Formula & Space group & System & observed & Method & Remark & Result \\
\hline
TiSnBa2O6 & P4/mmm, No. 123 & +0.5% uniaxial strain along [100] & - & PBEsol & - & volume 13.4 Å3/atom \\
SnSi5C6 & P3m1, No. 156 & +1.5% uniaxial strain along [11-20] & - & GFN1-xTB (tight binding) & doubtful & CBM effective mass 0.80 m_e \\
TiHfSe4 & P-6m2 & on the lattice of TiReSe4 & - & r2SCAN & - & DOS within ~0.2 eV of EF 0.166 states/eV per atom \\
ordered Si0.5Ge0.125Sn0.375 & P2, No. 3 & - & - & PET-MAD-S 1.6 (machine-learned potential) & without LO-TO splitting & ω_max(Γ) 421 cm-1 \\
NaAs & P4/mmm, No. 123 & - & - & optB88-vdW & - & DOS within ~0.2 eV of EF 0.343 states/eV per atom; mean magnitude of the group velocity on the Fermi surface 10.31 10⁵ m/s \\
ordered MgSn0.5Si0.5O3 & R3, No. 146 & on the lattice of Mg2GeSiO6 & - & MACE-MPA-0 (machine-learned potential) & - & frequency of the lowest Γ-point optical mode (negative values denote imaginary frequencies) 205.7 cm-1 \\
ordered Ba0.5Ca0.5ZrO3 & Fm-3m, No. 225 & - & - & PBEsol & - & frequency of the lowest Γ-point optical mode (negative values denote imaginary frequencies) -193.4 cm-1 \\
cupric oxide (CuO) & P4_2/mnm, No. 136 & - & CuO (monoclinic tenorite, C2/c): highest zone-centre phonon = 633.5 cm⁻¹ (powder, in situ Raman) & PET-OMAD-S (machine-learned potential) & without LO-TO splitting & ω_max(Γ) 534 cm-1 \\
ZrSi3C2Ge2 & R3m, No. 160 & at 10 GPa & - & PBEsol & - & cell length a 2.995 Å; unit-cell parameter c 42.73 Å; density 5.173 g/cm³; average nearest-neighbor distance ⟨dNN⟩ 2.088 Å; shortest Ge nearest-neighbour distance 2.413 Å; d_max from Ge to its first coordination shell 2.604 Å \\
NaTl-type CdLi & Fd-3m, No. 227 & - & - & r2SCAN & - & volume 18.5 Å3/atom \\
ordered Cd0.5Zn0.5S0.75Se0.25 & P3m1, No. 156 & - & - & PBEsol & - & frequency of the lowest Γ-point optical mode (negative values denote imaginary frequencies) 20.70 cm-1 \\
AlBiPAs & R3m, No. 160 & - & - & PBEsol & - & DOS within ~0.2 eV of EF 0.282 states/eV per atom \\
MoNbN2 & P-3m1, No. 164 & at 5 GPa & - & WC & - & DOS within ~0.2 eV of EF 0.384 states/eV per atom; mean magnitude of the group velocity on the Fermi surface 6.218 10⁵ m/s \\
BaMgZrTiO6 & F-43m & - & - & PBE+U & doubtful & hole effective mass mh* harmonically averaged over directions 1.384 m_e \\
ordered W0.75Mo0.25Ge0.25Si1.75 & Pmm2, No. 25 & +2.25% shear strain between [001] and [010] & - & PBEsol & - & theoretical VBM–CBM gap 0.00 eV \\
B6N5P & R32, No. 155 & - & - & optB86b-vdW & - & hole effective mass mh* harmonically averaged over directions 0.483 m_e \\
gray antimony (Sb) & - & - & highest zone-centre phonon = 150.1 cm⁻¹ (rhombohedral beta-antimony, Raman microscopy) & PBEsol & without LO-TO splitting & ω_max(Γ) 137 cm-1 \\
InGaAl2N4 & P3m1 & - & - & revPBE & - & theoretical direct band gap 1.043 eV \\
WP & P63mc & - & - & SCAN & doubtful: it includes the strain energy of another functional's geometry & ΔHf 0.23 eV/atom \\
lead(II) sulfide (PbS) & - & two-dimensional crystal & - & TPSS & - & theoretical VBM–CBM gap 1.74 eV \\
Li6NAs & P-6m2, No. 187 & - & - & RPBE & - & CBM effective mass 0.43 m_e \\
InBi2SbTe6 & - & two-dimensional crystal, +1% biaxial strain in its plane & - & PBE & doubtful & ionization energy 5.20 eV \\
C14 Mn2Zr & - & no spin & Mn2Zr (C14, P63/mmc): a = 5.03 Å (X-ray diffraction) & PBEsol & - & cell length a 4.853 Å; unit-cell parameter c 8.073 Å; density 8.111 g/cm³; average nearest-neighbor distance ⟨dNN⟩ 2.552 Å \\
ZrVO4 & Pmc21 & spins ferromagnetic & - & PBE & - & DOS within ~0.4 eV of EF 0.192 states/eV per atom; degree of spin polarisation around EF 88.15 %; highest spin moment of any atom 1.140 μB \\
ordered Ge0.75Si0.25O2 & Immm, No. 71 & - & - & GW (G0W0 from PBE) & - & theoretical VBM–CBM gap 4.04 eV \\
GaBN2 & P-6m2 & - & - & LDA & - & B0 113 GPa \\
YAuO2 & P4mm, No. 99 & on the lattice of AuInO2 & - & r2SCAN & - & theoretical VBM–CBM gap 0.00 eV \\
CdZnSe2 & P3m1 & at 2 GPa & - & Stillinger-Weber (force field) & without LO-TO splitting & ω_max(Γ) 328 cm-1 \\
YHg & Fm-3m & - & - & LDA & - & ΔHf -0.41 eV/atom \\
PbCl2-type thoria & - & - & ThO2 (phase not stated): static permittivity = 18.9 (298 K, at 0.3 MHz) & PBEsol & - & static relative permittivity 35.7 \\
Pb2Si & Imm2, No. 44 & +1.5% uniaxial strain along [100], other dimensions held & - & r2SCAN & - & DOS within ~0.2 eV of EF 0.176 states/eV per atom; total energy per atom referenced to zero strain 1.427 meV atom⁻¹; uniaxial tensile stress (negative in compression) 0.940 GPa \\
GeSn2N4 & I-42d, No. 122 & - & - & PBE & - & frequency of the lowest Γ-point optical mode (negative values denote imaginary frequencies) 84.14 cm-1 \\